First-principles data

formula, space group, system, measured, theory, remark, result
Be₃HgTe₄, #215, -, -, GFN1-xTB (tight binding), -, mean atomic volume 23.8 Å³/atom
Mn₈Ru₃Pd, #123, -, -, PBEsol, doubtful, density of states N(E) averaged over approximately EF ± 0.4 eV 1.039 states/eV per atom; spin polarisation near the Fermi level 20.20 %; Voigt–Reuss–Hill shear modulus 74.40 GPa; Hill-averaged Young's modulus 196.3 GPa; stiffness matrix element C11 211.7 GPa; stiffness matrix element C12 175.3 GPa
KNi₂Sb₂P₂, #71, -, -, PET-MAD-S 1.6 (machine-learned potential), -, mean atomic volume 22.3 Å³/atom
MgCd6S3Se4, R3m, -, -, PET-OMAD-S (machine-learned potential), -, incompressibility 72 GPa
thallium cadmium fluoride fluoroperovskite, #221, -, -, MS1, -, lowest photon energy hν with α ≥ 10 μm⁻¹ 4.734 eV; optical reflectance for 589 nm light 8.181 %; index of refraction n for 589 nm light 1.801; optical constant k at λ = 589 nm 0.000; index of refraction n for 193 nm light 1.853; optical constant k at λ = 193 nm 1.040
MnGaGe, #129, +3.6% biaxial strain in the (001) plane, "unstrained MnGaGe (P4/nmm): net moment = 0.553 μB/atom (at 4.2 K, from the saturation magnetisation)", PBEsol, -, net spin moment 0.53 Bohr magnetons per atom
Sr₅Bi₂OTe, #123, at 1.5 GPa, -, r²SCAN, -, hole conductivity effective mass (directional harmonic mean) 0.214 m0
W₂Mo₃, #12, -, -, PBEsol, -, mean atomic volume 15.5 Å³/atom
Zr₂VS₄Te₂, #8, +1.5% shear strain between [010] and [001], -, r2SCAN+D3(BJ), -, density of states N(E) averaged over approximately EF ± 0.2 eV 0.398 states/eV per atom; spin polarisation near the Fermi level 70.76 %; largest local spin magnetic moment μ_spin 1.535 μ_B; elastic strain energy 0.465 meV/atom; shear stress σs 0.403 GPa
Ag₂HgBr₂I₂, #1, -, -, PBEsol, -, incompressibility 14 GPa
GaCoF6, R-3, -, -, r²SCAN, "doubtful: the run may have ended in a false, metastable or unconverged electronic or spin state", density of states N(E) averaged over approximately EF ± 0.2 eV 0.648 states/eV per atom
L12 AuCu₃, -, -, "Debye temperature = 285 K (calorimetric, low-temperature limit)", rev-vdW-DF2, -, "ν_VRH 0.354; speed of sound (longitudinal, polycrystalline) 4.215 km s⁻¹; polycrystalline transverse sound velocity 2.006 km s⁻¹; Debye temperature derived from elastic moduli 284.0 K"